First-principles data

Cs2TlFeF6 (Fm-3m, No. 225) by DFT-LDA (remark: without LO-TO splitting) → highest optical phonon frequency at Γ 515 cm⁻¹
Si2GeO6 (C222, No. 21), (001) plane strained biaxially by +3%, remaining dimensions unchanged by GGA-PBEsol → electron band mass 0.51 m₀
Ca2In (Pnma, No. 62), +2% equibiaxial strain in (001) by GGA-PBEsol → a-axis lattice constant 7.226 Å, unit-cell parameter b 5.418 Å, lattice parameter c 9.712 Å, theoretical density 3.406 g/cm^3, average nearest-neighbor distance 3.226 Å, min. Ca–1NN distance 3.174 Å; vs experiment: Ca2In (Pnma): a = 7.275, b = 5.371, c = 9.99 Å (diffraction, on the paper's own axes)
cubic GeTe (Fm-3m) by WC → computed energy gap 0.21 eV; vs experiment: GeTe (distorted rock salt, R3m): band gap = 0.6 eV